DFT results

Ga2TeS (P63mc), +0.8% biaxial strain in the (0001) plane / v2-sregTM / computed band gap: 1.0 eV
tetragonal cesium strontium chloride (CsSrCl3) (No. 127) / HSE / computed band gap: 6.5 eV
hexagonal NaAlAsH (No. 186), +2% uniaxial strain along [11-20], other dimensions held / HSE / computed band gap: 2.7 eV
tetragonal Ti3Cu2 (No. 139) / HSE03 / computed band gap: 0.0 eV
magnesite (magnesium carbonate) (No. 167), -4.5% uniaxial strain along [1-100], other dimensions held / HSE / computed band gap: 7.1 eV
hexagonal molybdenum monophosphide (MoP) (No. 187) / MS2 / computed band gap: 0.0 eV; vs experimental value: band gap 0 eV (a metal, no gap)
trigonal SrCa2Se3 (No. 164) / DFT-LDA / computed band gap: 1.9 eV
tetragonal TiVGe (No. 129) / HSE / computed band gap: 0.0 eV
orthorhombic HfZrPd2 (No. 47), on the lattice of HfZrAu2 / DFT-LDA / computed band gap: 0.0 eV
monoclinic RbSnInBr4Cl2 (No. 5), -1.6% biaxial strain in the (001) plane / GGA-PBEsol / computed band gap: 2.0 eV
tetragonal palladium monoselenide (PdSe) (No. 131), at 3 GPa / HSE (remark: doubtful) / computed band gap: 0.2 eV; vs experimental value: PdSe (P42/m) at ambient pressure: band gap 0.2 eV (thermal gap)
tetragonal Ga4CN2O (No. 121), on the lattice of Al4CN2O / sX-LDA / computed band gap: 2.8 eV
trigonal WSSe (No. 164) / DD-r2SCANH / computed band gap: 1.3 eV; vs experimental value: WSSe (P3m1): optical gap 1.84 eV (film, 1 layer, photoluminescence band centre)
CsIrTe2 (R-3m), +2.25% uniaxial strain along [0001], other dimensions held / r2SCAN+D3(BJ)-ATM / computed band gap: 1.1 eV
monoclinic K2ThCu2S4 (No. 12) / HSE / computed band gap: 2.0 eV; vs experimental value: band gap 2.17 eV (optical measurement)
rhombohedral MgCd2Zn2Te5 (No. 160) / evGW0@r2SCAN / computed band gap: 2.0 eV
CaRuO4 (I41/a), -0.5% biaxial strain in the (001) plane / r2SCAN0 / computed band gap: 3.2 eV
orthorhombic Ba2Y2AgAuSe2Te4 (No. 38) / DD-r2SCANH+SOC / computed band gap: 1.6 eV
orthorhombic Fr2Rb6TeSe3 (No. 42) / MS0 / computed band gap: 2.1 eV
Zn3SnSeTe3 (P4/mmm) / r²SCAN / computed band gap: 0.0 eV
trigonal GaB2NAs2 (No. 156), at 1.5 GPa / PBE0 / computed band gap: 1.6 eV
BaAu2SiTe3Se (P1), +1.6% uniaxial strain along [100] / GW (G0W0@HSE06) / computed band gap: 1.7 eV
GaAl2As3 (I-4m2), +1.2% biaxial strain in the (110) plane / PBEsol+D3 / computed band gap: 1.2 eV
triclinic RbAsCl3F (No. 1), -4.5% biaxial strain in the (001) plane / r2SCAN0 / computed band gap: 5.6 eV
cubic AuIn2 (No. 225) / GGA-PBEsol / computed band gap: 0.0 eV; vs experimental value: band gap 0 eV (a metal, no gap)
Ca4NBiTe (Cmcm) / HISS / computed band gap: 1.6 eV
rhombohedral LaGaO3 (R-3c), +2.4% biaxial strain in the (0001) plane / HSE / computed band gap: 5.0 eV; vs experimental value: unstrained LaGaO3 (Pnma): band gap 4.4 eV
trigonal LuNi2P2 (No. 164) / HSE / computed band gap: 0.0 eV
orthorhombic Ga2Al3P4As (No. 44), at 8 GPa / HSE / computed band gap: 2.0 eV
rhombohedral In4P3Sb (No. 160) / r2SCAN50 / computed band gap: 2.0 eV
GeSi3 (I-42d), -1.5% uniaxial strain along [100] / r²SCAN / computed band gap: 0.5 eV
rhombohedral ZnLaPtAu (No. 160), on the lattice of MgLaPtAu / HSE / computed band gap: 0.0 eV